PBEsol predicts that AlN (space group Fm-3m) (-3.6% biaxial strain in the (001) plane, other dimensions held) (remark: without LO-TO splitting) has a maximum zone-center phonon frequency (no LO-TO splitting) of 607 cm⁻¹. Experiment gives AlN (F-43m) a highest zone-centre phonon of 646 cm⁻¹ (film, infrared spectroscopic ellipsometry).
PET-MAD-S 1.6 (machine-learned potential) predicts that Mg2In (space group I4/mmm) has a stiffness matrix element C44 of 18.67 GPa, a ν_H of 0.313, a longitudinal sound velocity v_l (polycrystalline) of 4.138 km/s, a transverse elastic wave velocity in the polycrystal of 2.159 km/s and a Debye temperature Θ_D from the average sound velocity of 253.9 K.
PBEsol gives rhombohedral double perovskite Ba2BiO6Ta ((10-10) biaxial strain, ε_∥ = +2%, ε_⊥ = 0) a strain energy E_s of 10.41 meV per atom and an average of the two in-plane principal stresses (tension taken as positive) of 5.259 GPa.
BLYP predicts that CN3Nb3V (space group P3m1, no. 156) has a density of states within about 0.2 eV of the Fermi energy of 0.411 states/eV per atom.
PET-OMAD-S (machine-learned potential) gives InLaSnZn (space group Pmmm, no. 47) an arithmetic mean of the Voigt and Reuss shear moduli of 32.14 GPa, a Hill Young's modulus E_H of 82.39 GPa, a ν_H of 0.282, a longitudinal sound velocity v_l (polycrystalline) of 3.755 km/s, a transverse elastic wave velocity in the polycrystal of 2.070 km/s and a Debye temperature Θ_D from the average sound velocity of 237.3 K.
HSE06 gives ordered Sn0.375Si0.125Ge0.5 (space group Cm, no. 8) ([001] axis strained uniaxially by +1.5%) a calculated band gap E_g of 0.00 eV.
MACE-MPA-0 (machine-learned potential) predicts that LiCa2AsO (space group P4/mmm) has an arithmetic mean of the Voigt and Reuss shear moduli of 44.58 GPa, a Hill Young's modulus E_H of 107.5 GPa, a stiffness matrix element C11 of 117.0 GPa, a stiffness matrix element C12 of 35.28 GPa, a stiffness matrix element C13 of 32.95 GPa and a stiffness matrix element C33 of 112.4 GPa.
N12 gives HfPdZn4 (space group P4/mmm, no. 123) a density of states within about 0.2 eV of the Fermi energy of 0.458 states/eV per atom.
PBEsol gives KLaRbS2Te2Y (space group P2/m, no. 10) a transverse elastic wave velocity in the polycrystal of 2.164 km/s and a Debye temperature Θ_D from the average sound velocity of 223.5 K.
HSE06+D3 gives Se2Si (space group Ibam, no. 72) a maximum first-shell Se–neighbour separation r_max of 2.275 Å.
PBEsol predicts that CaLaIn4 (space group Imm2) (-3% uniaxial strain along [100]) (remark: without LO-TO splitting) has a maximum zone-center phonon frequency (no LO-TO splitting) of 164 cm⁻¹.
LAK predicts that Ga2InPSb2 (space group Cmc2_1, no. 36) has a calculated band gap E_g of 0.33 eV.
mBEEF predicts that GaAlSb2 (space group I-42d) has an atomic volume of 29.1 Å3/atom.
r2SCAN gives Al3CuRu2 (space group P3m1, no. 156) a ρ(300 K) of 50.7 μΩ cm.
HSE06 gives CdTe (space group Cm, no. 8) an atomic volume of 35.4 Å3/atom. Experiment gives CdTe (F-43m) a volume of 34.01 Å³/atom (diffraction).
PBEsol gives Hf2N2Ti (space group R-3m, no. 166) an arithmetic mean of the Voigt and Reuss shear moduli of 118.5 GPa, a Hill Young's modulus E_H of 298.4 GPa, a stiffness matrix element C11 of 370.8 GPa, a stiffness matrix element C12 of 74.01 GPa, a stiffness matrix element C13 of 150.4 GPa and a stiffness matrix element C33 of 384.6 GPa.
r2SCAN gives Mg2Nb2O7 (space group C2/m, no. 12) (remark: without LO-TO splitting) a maximum zone-center phonon frequency (no LO-TO splitting) of 923 cm⁻¹.
PBEsol gives TiWZn4 (space group F-43m, no. 216) a lowest optical phonon frequency at Γ (imaginary shown as negative) of 83.83 cm⁻¹.
M06-SX gives Mo2Se6W (space group Cm, no. 8) a calculated minimum vertical band gap of 1.863 eV.
PBEsol gives CdGaSbSe (space group R3m) a bulk modulus K of 52 GPa.
HSE06 gives ordered AgIn0.5Ga0.5Se0.5Te1.5 (space group P1, no. 1) (at p = 4 GPa) a calculated minimum vertical band gap of 1.296 eV.
SevenNet-0 (machine-learned potential) predicts that As2Ca (space group P2_1/m, no. 11) (remark: doubtful: it relaxed to a cell whose proportions differ from the given one's by over 8%) has a formation energy per atom of -0.75 eV/atom.
PBEsol gives MgBe2ZnSe4 (space group P-42m) an orientationally averaged effective hole mass (harmonic average) of 0.368 m₀, an arithmetic mean of the Voigt and Reuss shear moduli of 30.78 GPa, a Hill Young's modulus E_H of 79.90 GPa, a stiffness matrix element C11 of 90.62 GPa and a stiffness matrix element C12 of 50.91 GPa.
HSE06 predicts that SiTa (space group P-6m2, no. 187) (at the lattice parameters of TaAs) has a density of states within about 0.2 eV of the Fermi energy of 0.703 states/eV per atom and an average electron speed at the Fermi level of 3.710 10⁵ m/s.